When tetragonal Ba5Bi2OTe (P4/mmm, #123) is calculated with SevenNet-0+D3(BJ) (machine-learned potential), the bulk modulus is 33 GPa.
We ran N12 on LaSb (P4/mmm) and found that its average volume per atom is 29 Å3/atom. Experiment gives LaSb (Fm-3m) a volume of 33.93 Å³/atom (diffraction).
We ran HSE on CmPt2 (Fd-3m) (-1% uniaxial strain along [111]) and found that its magnetic moment is 2.4 μB per atom.
We ran HSE on CoNi4 (I4/m) (+1.5% shear strain between [110] and [001]) and found that its magnetic moment is 1.1 μB per atom.